1. Mg<sub>4</sub>Zn<sub>2</sub>CoNiF<sub>16</sub> (No. 2): HSE06 magnetic moment 0.21 μB per atom
2. (100) Ba<sub>2</sub>Mn<sub>3</sub>As<sub>2</sub>O<sub>2</sub> surface (No. 139), 3.9 Å thick layer: r2SCAN+SOC (remark: not the ground state) magnetic moment 1.40 μB per atom
3. (110) Heusler TiCo<sub>2</sub>Ge surface, 8.2 Å thick layer: LDA magnetic moment 0.00 μB per atom
4. CoPd3 (I4/mmm): PBEsol+SOC magnetic moment 0.72 μB per atom; vs experiment: CoPd3 (alloy, Fm-3m): saturation moment per atom = 0.85 μB (magnetic induction)
5. Pt2Ni5 (C2/m), (001) surface, 17.0 Å film: r2SCAN magnetic moment 0.69 μB per atom
6. (110) rock-salt neptunium monoselenide surface, 6.0 Å thick layer: HSE06 magnetic moment 2.20 μB per atom
7. (11-20) MnCuGa surface (No. 194), 8.2 Å thick layer: r2SCAN magnetic moment 1.29 μB per atom
8. MgMnAu<sub>2</sub>, (110) surface slab, thickness ≈ 9 Å, Cd substituted for the outermost Mg: HSE03 magnetic moment 1.18 μB per atom
9. Mn<sub>2</sub>Co<sub>3</sub>Ge (No. 164): PBEsol magnetic moment 1.50 μB per atom
10. (100) europium dicarbide surface (No. 139), 7.6 Å thick layer: HSE06 magnetic moment 2.31 μB per atom
11. (11-20) LaRuCo<sub>2</sub> surface (No. 160), 4.1 Å thick layer: r2SCAN magnetic moment 1.04 μB per atom
12. (110) CoNiCu<sub>3</sub>Al<sub>5</sub> surface (No. 99), 8.2 Å thick layer: PBEsol magnetic moment 0.02 μB per atom
13. SrEu3Mg4Bi8 (Amm2): r2SCAN magnetic moment 1.30 μB per atom
14. Co<sub>3</sub>AuSn<sub>2</sub> (No. 164): LDA magnetic moment 0.22 μB per atom
15. (110) Cs<sub>2</sub>TlRuF<sub>6</sub> surface (No. 225), 9.8 Å thick layer: r2SCAN magnetic moment 0.10 μB per atom
16. (001) α-TeVO<sub>4</sub> surface, 6.0 Å thick layer: r2SCAN+rVV10 magnetic moment 0.17 μB per atom
17. MoTlOI<sub>4</sub> (No. 5), two-dimensional crystal, layer count 1: r2SCAN+rVV10 (remark: not the ground state) magnetic moment 0.14 μB per atom
18. (100) USbS surface (No. 129), 8.0 Å thick layer: PBEsol magnetic moment 0.77 μB per atom
19. vanadium dioxide (No. 2): LDA magnetic moment 0.33 μB per atom
20. (010) CsCo<sub>3</sub>O<sub>6</sub> surface (No. 12), 8.4 Å thick layer: HISS magnetic moment 0.40 μB per atom
21. RuIrCo4 (Amm2), (010) surface, 6.5 Å film: HSE06 (remark: doubtful: the cells may be in different spin or electronic states, so their differences needn't come from the stated change) magnetic moment 1.62 μB per atom
22. CoPdNi2 (P-6m2), (11-20) surface, 6.4 Å film: r2SCAN magnetic moment 0.93 μB per atom
23. UGeO<sub>4</sub> (No. 88): MVS magnetic moment 0.33 μB per atom
24. PdNi5 (P-62m), (10-10) surface, 7.5 Å film: r2SCAN magnetic moment 0.71 μB per atom